First-principles data

ordered Sn0.5Ge0.5 (space group Pmma, No. 51), uniaxial [100] strain of -0.8%; PBEsol; volume 29 Å³/atom
C1 Si3 (space group P3m1, No. 156), ε_biax = +1.2% in the (0001) plane; MACE-MPA-0 (machine-learned potential); volume 15 Å³/atom
O6 Pb2 Ta1 Ti1 (space group Fm-3m, No. 225), at a pressure of 4 GPa; PBEsol; volume 12 Å³/atom
orthorhombic tridymite (SiO2) (space group C2221), +1% biaxial strain in the (001) plane; non-SCC DFTB (tight binding); volume 14 Å³/atom; vs experiment: unstrained SiO2 (C2221): volume = 15.08 Å³/atom (diffraction)
Cd4 S1 Se1 Te2 (space group Pm, No. 6), ε_biax = +2.4% in the (001) plane; PET-OMat-S (machine-learned potential); volume 33 Å³/atom
C2 Si1 Zr1 (space group P63mc, No. 186); r2SCAN; volume 13 Å³/atom
spinel CdLu2S4; PET-OMAD-S (machine-learned potential); volume 24 Å³/atom; vs experiment: volume = 23.41 Å³/atom (diffraction)
B2 PdAl (space group Pm-3m); EAM (force field); volume 16 Å³/atom
ordered Ge1.5Si0.5C (space group P3m1, No. 156), at a pressure of 4 GPa; PBEsol; volume 16 Å³/atom
ordered Cd0.5Zn0.5O (space group P3m1, No. 156), ε_biax = +1.5% in the (10-10) plane; PBEsol+U; volume 14 Å³/atom
ordered AlP0.4As0.6 (space group Imm2, No. 44); GFN1-xTB (tight binding); volume 21 Å³/atom
Mo4 Ti1 (space group R-3m, No. 166), at a pressure of 2 GPa; PET-OMat-S (machine-learned potential); volume 16 Å³/atom
ordered VS1.5Se0.5 (space group P3m1, No. 156); PBE+D3(BJ); volume 17 Å³/atom
Au7 In1 O4 (space group C2/m, No. 12); PBEsol; volume 18 Å³/atom
Pd1 Pt3 Si4 Zr4 (space group Pm, No. 6); PBE; volume 17 Å³/atom
O5 Ti1 W1 (space group Pmn21, No. 31); PBEsol; volume 13 Å³/atom
Ir1 Nb1 O8 V2 (space group Cmmm, No. 65); SevenNet-0 (machine-learned potential); volume 11 Å³/atom
Mn1 O6 Sr2 V1 (space group C2/m, No. 12); PBE+U; volume 12 Å³/atom
alpha-alane (AlH3), ε_biax = -0.75% in the (10-10) plane; PBEsol; volume 8 Å³/atom; vs experiment: unstrained AlH3 (Pnnm): volume = 9.52 Å³/atom (293 K, diffraction)
CuPb2Sn2 (space group Ccc2); r2SCAN; volume 26 Å³/atom
Al2 Nb1 (space group Fm-3m, No. 225); r2SCAN; volume 20 Å³/atom
CuAu-ordered Al0.5Ga0.5As, ε_biax = +3% in the (110) plane; PBE+D3; volume 24 Å³/atom
Al3 In1 Na8 Pb4 (space group P-6m2, No. 187); PBE; volume 30 Å³/atom
C1 O1 Zr2 (space group P4/mmm, No. 123); SevenNet-0 (machine-learned potential); volume 13 Å³/atom